DFT results

Within PBE, Ir2TlPb2 [P-3m1] (+2.4% uniaxial strain along [0001]) (remark: doubtful: it includes the strain energy of another functional's geometry) is found to have an energy relative to the unstrained cell of -5.056 meV/atom.
Within LDA, tetragonal Fe2CoNi [P4/mmm] is found to have a lowest optical phonon at the zone centre (negative if imaginary) of 199.8 cm⁻¹.
orthorhombic ordered Ga0.75Al0.25P [Amm2] (+1% biaxial strain in the (001) plane) was studied in PW91, where its calculated band gap equals 1.46 eV.
LaYAl2O6 [P-3m1] was studied in HSE06, where its calculated smallest direct gap equals 5.427 eV.
Ge2CO6 [C222] was studied in PBE (remark: doubtful), where its hole mass (harmonic mean over directions) equals 3.325 m_e.
In the lab, unstrained MgF2 (P42/mnm) shows a band gap of 12.2 eV. Within PW91, rutile MgF2 (-1.5% biaxial strain in the (001) plane) is found to have a calculated smallest direct gap of 6.874 eV.
trigonal WReS2Se2 [P3m1] was studied in TPSS, where its density of states at the Fermi level equals 0.531 states/eV per atom.
Within PBEsol, rhombohedral HgSnN2 [R3m] is found to have a volume of 16.2 Å³ per atom.
Within PBE, trigonal ordered Ge0.625Sn0.375 [P3m1] is found to have a density of 5.264 g/cm³, a mean distance to the nearest neighbour of 2.582 Å, a lattice constant a of 4.303 Å, a lattice constant c of 14.15 Å and a mean distance from the Sn site to its 4 nearest neighbours of 2.693 Å.
Experiment gives ZrC (Fm-3m) a shear modulus of 162 GPa, a Young's modulus of 380 GPa (face-centred cubic, 293 K), a C11 of 470 GPa (rock salt (B1)) and a C12 of 100 GPa (rock salt (B1)). Within AM05, B1 ZrC is found to have a density of states within about 0.2 eV of the Fermi level of 0.154 states/eV per atom, a mean Fermi velocity of 5.583 10⁵ m/s, a shear modulus (Hill average) of 171.3 GPa, a Young's modulus (Hill average) of 413.9 GPa, an elastic constant C11 of 500.6 GPa and an elastic constant C12 of 104.4 GPa.
trigonal LaAgOS [P3m1] was studied in HSE06, where its calculated smallest direct gap equals 1.071 eV.
Within PBE, cubic ordered Sn0.5Ge0.5 [Fm-3m] is found to have a density of 6.525 g/cm³, a mean distance to the nearest neighbour of 2.898 Å, a lattice constant a of 5.797 Å and a mean distance from the Ge site to its 6 nearest neighbours of 2.898 Å.
trigonal InAl5N6 [P31m] was studied in PBE, where its lowest optical phonon at the zone centre (negative if imaginary) equals 168.7 cm⁻¹, its mean electronic relative permittivity equals 5.017, its long-wavelength refractive index (mean over directions) equals 2.240 and its birefringence (extraordinary less ordinary index) equals 0.053.
Within SevenNet-l3i5 (machine-learned potential), hexagonal Sc4GeAlC2 [P-6m2] is found to have a shear modulus (Hill average) of 57.38 GPa, a Young's modulus (Hill average) of 144.0 GPa, an elastic constant C11 of 173.4 GPa, an elastic constant C12 of 60.91 GPa, an elastic constant C13 of 63.73 GPa and an elastic constant C33 of 156.3 GPa.
Within PET-OMAD-S (machine-learned potential), rhombohedral Cd4SnSeTe4 [R3m] is found to have a volume of 26.7 Å³ per atom.
A 2D sheet of VSiCSn was studied in PBE (remark: not the ground state; doubtful), where its work function equals 4.37 eV.
Within PBEsol, orthorhombic HfTaTi2O8 [Pmmm] (+1% biaxial strain in the (001) plane) is found to have a net moment of 0.05 μB per atom.
monoclinic SnWSe4 [P2/m] was studied in MACE-MPA-0 (machine-learned potential) (remark: doubtful: it includes the strain energy of another functional's geometry), where its energy of formation equals -0.24 eV per atom.
Within PET-OMat-S (machine-learned potential), monoclinic CdHfSi2O7 [C2] is found to have a volume of 12.6 Å³ per atom.
Within PBE, monoclinic HfNbSi2O8 [P2] (-3.6% uniaxial strain along [100]) is found to have a volume of 10.9 Å³ per atom.
monoclinic ordered Ga0.5Al0.5N [Pm] was studied in HSE06@PBE, where its calculated band gap equals 4.45 eV.
hexagonal KMnZn3F9 [P-6c2] was studied in PBE+U, where its energy of formation equals -2.71 eV per atom.
tetragonal BaSrZr2O6 [P4/mmm] (at 4 GPa) was studied in PBE, where its change in volume equals -2.478 %.
Within PBE, HfGeO4 [Cmmm] (remark: without LO-TO splitting) is found to have a top optical phonon of 769 cm⁻¹.